Computed values

Compound & Space group & Case & measured & Theory & Remark & Highest-frequency Γ mode without LO–TO splitting [cm^-1] \\
\hline
AgCuIn2Te4 & I-42m & -1% biaxial strain in the (001) plane & - & PBEsol & without LO-TO splitting & 180 \\
PdTe2 & P-3m1 & +2% uniaxial strain along [11-20] & - & r²SCAN & without LO-TO splitting & 178 \\
NiAs-type NbS & - & - & - & AM05 & without LO-TO splitting & 402 \\
CdPbSe2 & P4/mmm & - & - & rVV10 & without LO-TO splitting & 118 \\
TiAgAl6 & P4/mmm & - & - & PBEsol & without LO-TO splitting & 318 \\
CaScZn4 & Pmmm & - & - & PET-MAD-S 1.6 (machine-learned potential) & without LO-TO splitting & 227 \\
Rb2TeCl4I2 & I4/m & - & - & PBEsol & without LO-TO splitting & 258 \\
Na2ScBO4 & I-4 & - & - & SevenNet-0 (machine-learned potential) & without LO-TO splitting & 828 \\
K3Cu3Sb2 & R-3m & - & - & PBEsol & without LO-TO splitting & 252 \\
OF2 & I41/amd & at 0.5 GPa & - & r2SCAN+D3(BJ) & without LO-TO splitting & 1017 \\
cubic TiS2 & Fd-3m & -1.5% biaxial strain in the (110) plane & - & PBEsol & without LO-TO splitting & 387 \\
Sc2GeSe & R-3m & - & - & r²SCAN & without LO-TO splitting & 262 \\
Cs2Sb2STe3 & P1 & - & - & PBEsol & without LO-TO splitting & 337 \\
AgNCO & P21/m & -1.5% uniaxial strain along [100] & unstrained AgNCO (P21/m): highest zone-centre phonon 2152 cm⁻¹ (powder, FT-IR absorption) & PET-MAD-S 1.6+D3(BJ) (machine-learned potential) & without LO-TO splitting & 2216 \\
V4Co4SiGe3 & P-43m & at 8 GPa & - & r²SCAN & without LO-TO splitting & 410 \\
WO3 & P-421m & -1.5% biaxial strain in the (100) plane & - & PBEsol & without LO-TO splitting & 1035 \\